Computed values

Calculations on PtSnTaS6 (space group P3m1) with PET-OMat-S (machine-learned potential) (remark: doubtful: it includes the strain energy of another functional's geometry) yield a formation energy of -0.56 eV/atom. With SevenNet-l3i5 (machine-learned potential), we obtain for ordered Sc0.25In0.5Al0.25N (space group P4/mmm) a formation energy of -0.47 eV/atom. With DFT (r2SCAN), we obtain for ordered Al2Zr0.5Hf0.5O5 (space group Amm2) a formation energy of -3.46 eV/atom. Calculations on CoPdAs (space group Pnma) with DFT (r2SCAN) yield a formation energy of -0.27 eV/atom. Calculations on PbCa2Br6 (space group P-31m) with DFT (LDA) yield a formation energy of -1.97 eV/atom. With PET-OMat-S (machine-learned potential), we obtain for CoRu5Nb2Ta2 (space group P-1) a formation energy of -0.23 eV/atom. Calculations on ScAuSn (space group Pnma) with hybrid DFT (HSE06) (remark: doubtful: it includes the strain energy of another functional's geometry) yield a formation energy of -0.65 eV/atom. Calculations on IrPtCo8 (space group P3m1) with DFT-PBEsol yield a formation energy of 0.06 eV/atom. Calculations on CuSrOF (space group P4/nmm) with DFT (LDA) (remark: doubtful: it includes the strain energy of another functional's geometry) yield a formation energy of -2.27 eV/atom. Calculations on V4C3O (space group R-3m) with DFT (r2SCAN) yield a formation energy of -0.96 eV/atom. With DFT-PBEsol, we obtain for MoBaO4 (space group I41/amd) a formation energy of -2.61 eV/atom. Experiment gives MoBaO4 (scheelite, tetragonal, I41/a) a formation enthalpy of -1548 kJ/mol (powder, 298.15 K, solution calorimetry). Calculations on Ga4AlAsSb4 (space group Imm2) with PET-OMat-S (machine-learned potential) yield a formation energy of -0.16 eV/atom. With DFT (r2SCAN), we obtain for Ag3Sb2 (space group Ibam) a formation energy of 0.13 eV/atom. With SevenNet-l3i5 (machine-learned potential), we obtain for Zn3AuPt4 (space group I4/mmm) a formation energy of -0.45 eV/atom. Calculations on Al2PdNi5 (space group I4/mmm) with SCAN+rVV10 (remark: doubtful: it includes the strain energy of another functional's geometry) yield a formation energy of -0.49 eV/atom. With MACE-MPA-0 (machine-learned potential), we obtain for LaBaN (space group P4/nmm) a formation energy of -0.76 eV/atom. With PET-OMat-S (machine-learned potential), we obtain for NiV5Si2 (space group P-4m2) a formation energy of -0.41 eV/atom. Calculations on In3AlN2As2 (space group Cm) with DFT (r2SCAN) yield a formation energy of -0.18 eV/atom. Calculations on Sb2NaTe4 (space group P3m1) with hybrid DFT (HSE06) (remark: doubtful: it includes the strain energy of another functional's geometry) yield a formation energy of -0.09 eV/atom. With DFT (r2SCAN), we obtain for Mn3Co13 (space group Cmm2) (remark: doubtful: it includes the strain energy of another functional's geometry) a formation energy of 0.19 eV/atom. With PET-OMAD-S (machine-learned potential), we obtain for Au2PtIn3 (space group P4/mmm) a formation energy of -0.18 eV/atom. Calculations on YFeCo (space group Imma) with GAM (remark: doubtful: it includes the strain energy of another functional's geometry) yield a formation energy of 0.02 eV/atom. With DFT (LDA), we obtain for SnPbTe2 (space group P-1) (P-1 order) (remark: doubtful: it includes the strain energy of another functional's geometry) a formation energy of -0.31 eV/atom. With MACE-MPA-0 (machine-learned potential), we obtain for NbHf3Se8 (space group P-6m2) (remark: doubtful: it includes the strain energy of another functional's geometry) a formation energy of -1.12 eV/atom. With MACE-MPA-0 (machine-learned potential), we obtain for PbSiTeO6 (space group P-6c2) a formation energy of -1.81 eV/atom. Calculations on ScAgSi2 (space group P4/nmm) with PET-OMat-S (machine-learned potential) yield a formation energy of -0.26 eV/atom. Calculations on Ba3SiO (space group Imma) with DFT (r2SCAN) yield a formation energy of -1.42 eV/atom. Calculations on Al7N2P5 (space group I-4m2) with LAK yield a formation energy of -0.76 eV/atom. With PET-OMAD-S+D3(BJ) (machine-learned potential), we obtain for TaNb3P8 (space group P1) a formation energy of -0.83 eV/atom. Calculations on Pt7Mn (space group I4/mmm) with DFT-PBEsol yield a formation energy of -0.17 eV/atom. With PET-MAD-S 1.6 (machine-learned potential), we obtain for ZrV2C2 (space group Immm) a formation energy of -0.75 eV/atom. Calculations on ordered In0.5Ga0.5Bi (space group Ama2) with MACE-MPA-0 (machine-learned potential) yield a formation energy of 0.02 eV/atom.